cubic AgSe (silver selenide) in F-43m by PBE+D4 -> average volume per atom 25.6 Å³/atom
CsNaCd8Bi6 in Pmmm by PBE -> lattice parameter a 4.907 Å, b-axis length 9.785 Å, cell length c 11.19 Å, crystallographic density Dx 7.134 g/cm^3, mean nearest-neighbor separation 3.140 Å, shortest Cs nearest-neighbour distance 4.003 Å
rhombohedral Au3NbSSe3 in R3m by SCAN (remark: doubtful: it includes the strain energy of another functional's geometry) -> ΔHf -0.39 eV per atom
orthorhombic ordered Mg0.5Cd0.5Se0.5Te0.5 in Pmm2 by PET-OMat-S (machine-learned potential) -> lowest zone-center optical phonon frequency (negative if imaginary) 47.21 cm^-1
trigonal GeSi2 in P3m1, -2% uniaxial strain along [0001] by GFN1-xTB (tight binding) -> energy relative to the unstrained structure 3.743 meV atom⁻¹, uniaxial stress (tension positive) -2.627 GPa
rhombohedral ordered YSc0.5Ga0.5N2 in R-3m, -1.5% uniaxial strain along [1-100] by PBEsol -> hole effective mass (harmonic mean over directions) 0.573 m0, energy relative to the unstrained structure 1.914 meV atom⁻¹, uniaxial stress (tension positive) -3.253 GPa
orthorhombic Sc3TaO7 (scandium tantalum oxide) in C222_1, +1% biaxial strain in the (001) plane by MACE-MPA-0 (machine-learned potential) -> average volume per atom 12.1 Å³/atom
monoclinic Ta3Se4 (tantalum selenide) in C2/m by PBE -> average first-shell bond length around the Se site 2.677 Å
In4GaAlP6 in Cm by HSE06@PBE -> calculated minimum direct band gap 1.788 eV
trigonal Cd3MgZn2O6 (cadmium magnesium zinc oxide) in P31m, -0.5% uniaxial strain along [11-20] by r²SCAN+D3(BJ)-ATM -> calculated minimum direct band gap 0.761 eV
tetragonal Cs2NiO2 (cesium nickel oxide) in I4/mmm, -0.8% biaxial strain in the (001) plane by PBEsol -> calculated band gap 1.01 eV
InGe2SbS5, sheet, +1.2% biaxial strain in its plane by LDA (remark: doubtful) -> ionization energy 5.86 eV
orthorhombic NaLaHf2O6 (sodium lanthanum hafnium oxide) in Amm2 by PBEsol -> hole effective mass (harmonic mean over directions) 1.387 m0
Li2CuBi in Fm-3m, at 12 GPa by WC -> average volume per atom 14.0 Å³/atom
NaCl-type SrTe by PBE -> calculated band gap 1.78 eV [lab value: smallest direct gap = 3.6 eV (optical spectroscopy)]
trigonal C2SiTi in P3m1, -2.4% uniaxial strain along [1-100] by WC -> calculated minimum direct band gap 0.870 eV